Compound & Symmetry & Case & Method & Remark & Result & expt. \\
\hline
Ga$_{7}$P$_{3}$Bi$_{2}$Sb$_{2}$ & R3m, rhombohedral & - & r²SCAN & - & mean atomic volume 26 Å³/atom & - \\
TiLaMg$_{6}$ & P4/mmm, tetragonal & - & HSE & not the ground state; doubtful: it includes the strain energy of another functional's geometry & formation energy 0.0 eV/atom & - \\
mercury(II) molybdate & C2/c, monoclinic & - & MACE-MPA-0 (machine-learned potential) & - & mean atomic volume 15 Å³/atom & volume = 13.58 Å³/atom (diffraction) \\
BaSr2CaO4 & Cmmm & -1.6% biaxial strain in the (001) plane & GGA-PBEsol & - & strain energy 4.973 meV/atom; mean in-plane stress σ$_{∥}$ (positive = tensile) -3.003 GPa & - \\
GaIn$_{5}$S$_{8}$ & I$\bar{4}$, tetragonal & [110] axis strained uniaxially by +2% & GGA-PBEsol & - & softest optical mode frequency at q = 0 (negative if unstable) 23.28 cm⁻¹ & - \\
Pb1 S2 Se2 Si1 & C2, no. 5 & - & GGA-PBEsol & doubtful: the gap is so narrow that the bands may be inverted & m$_{e}$* 0.40 m_0 & - \\
FeCo4Ga3 & P4/mmm & - & GGA-PBEsol & - & mean density of states in a window of roughly ±0.2 eV centred on E$_{F}$ 0.516 states/eV per atom; spin polarization P close to the Fermi level 12.59 %; polycrystalline shear modulus in the Voigt-Reuss-Hill approximation 83.15 GPa; E$_{VRH}$ 219.5 GPa; elastic modulus C$_{11}$ 265.0 GPa; elastic modulus C$_{12}$ 174.5 GPa & - \\
Sn$_{3}$BaTe$_{4}$ & Cmmm, orthorhombic & - & PET-MAD-S 1.6 (machine-learned potential) & - & polycrystalline shear modulus in the Voigt-Reuss-Hill approximation 19.68 GPa; E$_{VRH}$ 50.15 GPa; polycrystalline Poisson's ratio ν (Hill average) 0.274; longitudinal wave velocity of the polycrystalline aggregate 3.283 km s⁻¹; v$_{t}$ (polycrystal) 1.831 km s⁻¹; θ$_{D}$^el 184.7 K & - \\
lanthanum orthoantimonate & I4$_{1}$/a, tetragonal & - & rev-vdW-DF2 & - & mean atomic volume 14 Å³/atom & - \\
SnGePAs & R3m, rhombohedral & constrained to the ZnGePAs lattice & r²SCAN & - & mean density of states in a window of roughly ±0.2 eV centred on E$_{F}$ 0.586 states/eV per atom; average band velocity magnitude at E$_{F}$ 7.100 10⁵ m/s; free-carrier plasma energy averaged over all directions 6.634 eV; unscreened plasma energy in the basal plane 6.699 eV; c-axis unscreened plasma energy 6.502 eV; ρ × λ (directional average) 9.285 10⁻¹⁶ Ω m² & - \\
PtCoF$_{6}$ & R$\bar{3}$, rhombohedral & +1.6% isotropic strain within the (10$\bar{1}$0) plane & TASK & - & magnetic moment per atom 0.4 μB per atom & - \\
BaB2PbO6 & R-3 & - & HISS & - & mean atomic volume 13 Å³/atom & - \\